Simulation summary

trigonal LaScCu2Sn2 in No. 164 by r2SCAN meta-GGA → atomic volume 22 Å³/atom
monoclinic Ni3S in No. 12 by r2SCAN meta-GGA → atomic volume 12 Å³/atom
monoclinic Tl2LaPuSe4 in No. 10 by r²SCAN+rVV10 → atomic volume 31 Å³/atom
tetragonal TaCo4Al3 in No. 139 by r2SCAN meta-GGA → atomic volume 12 Å³/atom
Rb4GeBr6 in R-3c by r²SCAN+rVV10 → atomic volume 36 Å³/atom
Tl2Co3AcF12 in R-3 by r²SCAN+U → atomic volume 15 Å³/atom
triclinic NiV11O18 in No. 1 by r²SCAN+U → atomic volume 10 Å³/atom
orthorhombic Sc5Ir2Sn4 in No. 55 by r2SCAN meta-GGA → atomic volume 21 Å³/atom
monoclinic AuSb2As2 in No. 12 by r²SCAN+rVV10 → atomic volume 24 Å³/atom
KInGe in P4/nmm by r2SCAN meta-GGA → atomic volume 29 Å³/atom
tetragonal SrRhAl6 in No. 123 by r2SCAN meta-GGA → atomic volume 20 Å³/atom
NaCrF6 in P-1 by r²SCAN+U → atomic volume 14 Å³/atom
NiRu2Al3 in P4/mmm by r2SCAN meta-GGA → atomic volume 13 Å³/atom
hexagonal Gd3NiPdAgIn3 in No. 174 by r2SCAN meta-GGA → atomic volume 22 Å³/atom
tetragonal Cs2CoNpO6 in No. 139 by r²SCAN+U → atomic volume 18 Å³/atom
tetragonal Yb8Ge3Sb5 in No. 139 by r²SCAN+rVV10 → atomic volume 26 Å³/atom [measured: volume 26.93 Å³/atom (293 K, diffraction)]
monoclinic Na3Li2PuO6 in No. 12 by r2SCAN meta-GGA → atomic volume 11 Å³/atom
Li6AuSn in R-3m by r2SCAN meta-GGA → atomic volume 17 Å³/atom
Ta4Mo3Cr in P4/mmm by r2SCAN meta-GGA → atomic volume 16 Å³/atom
LaInS3 in Pnma by r2SCAN meta-GGA → atomic volume 22 Å³/atom
orthorhombic Sr2TeO5 in No. 63 by r2SCAN meta-GGA → atomic volume 17 Å³/atom
MnPaI6 in C2/m by r²SCAN+U+rVV10 → atomic volume 40 Å³/atom
hexagonal Zr3Rh2IrAl3 in No. 189 by r2SCAN meta-GGA → atomic volume 17 Å³/atom
Ga3O3N in P-6 by r2SCAN meta-GGA → atomic volume 13 Å³/atom